Simulation summary

Crystal & Space group & Case & measured & Functional & Remark & Result \\
\hline
(110) PtNiSi surface & F$\bar{4}$3m & 3.9 Å film & - & GGA-PBEsol & - & electronic density of states near the Fermi level (within about 0.2 eV) 0.550 states/eV per atom \\
(0001) InCu$_{3}$O$_{2}$ surface & R$\bar{3}$m & 9.8 Å film & - & PBE+U+D3(BJ) & - & ionisation energy 4.56 eV \\
wurtzite AlP & P63mc & (10-10) surface, 16.7 Å film & - & LDA & doubtful: it includes the strain energy of another functional's geometry & surface energy per unit area 0.95 J/m² \\
(010) Hg$_{2}$ZnSSe$_{2}$ surface & Cm & 4.2 Å film & - & SevenNet-l3i5 (machine-learned potential) & - & surface energy per unit area 0.13 J/m² \\
PdNiGeSi & Pmn2$_{1}$ & aluminum substitutional on germanium, 1 in 8 & - & SevenNet-0 (machine-learned potential) & doubtful: it relaxed to a cell whose proportions differ from the given one's by over 8% & ΔE$_{sub}$ -0.60 eV \\
YInGa$_{2}$N$_{4}$ & I$\bar{4}$ & hafnium substitutional on yttrium, 1 in 4 & - & SevenNet-l3i5+D3(BJ) (machine-learned potential) & - & ΔE$_{sub}$ -0.22 eV \\
WB & C2/c & neutral interstitial boron, 32-atom cell, B-rich & - & r²SCAN & doubtful: it includes the strain energy of another functional's geometry & E$_{f}$ 5.33 eV \\
ReSTe & F-43m & (001) surface, 15.0 Å film & - & r²SCAN & - & surface energy per unit area 0.58 J/m² \\
HfNbO4 & I41/a & (001) surface, 7.8 Å film & - & GGA-PBE & - & surface energy per unit area 0.87 J/m² \\
(11$\bar{2}$0) ordered ZnS$_{0.5}$Se$_{0.5}$ surface & R3m & 3.9 Å film & - & LDA & - & ionisation energy 5.98 eV \\
Fe$_{9}$In$_{2}$GeC$_{3}$ & P$\bar{3}$m1 & - & - & MACE-MPA-0 (machine-learned potential) & - & volume 11.4 Å3/atom \\
Ti4GeSi7 & C2 & neutral Ge-on-Ti antisite (site 1 of 3), 24-atom cell, from the pure elements & - & MACE-MPA-0 (machine-learned potential) & - & E$_{f}$ 3.65 eV \\
TaW2N3 & P-6m2 & (11-20) surface, 5.8 Å film & - & r²SCAN+SOC & - & workfunction 4.63 eV \\
Al2Cu & P2/m & (001) surface, 19.6 Å film & - & GGA-PBEsol & - & surface energy per unit area 1.09 J/m² \\
gamma-GaSe & R3m & sheet, 1 layer & GaSe (P-6m2): ionisation energy 5.4 eV (ultraviolet photoemission in ultrahigh vacuum) & HSE06@PBE & - & ionisation energy 6.33 eV \\
ordered Ba$_{0.5}$Sr$_{0.5}$TiO$_{3}$ & Fm$\bar{3}$m & - & - & HSE & doubtful: it includes the strain energy of another functional's geometry & SrTiO$_{3}$–BaTiO$_{3}$ mixing energy (Pm$\bar{3}$m endmembers as reference) 8.048 meV per atom \\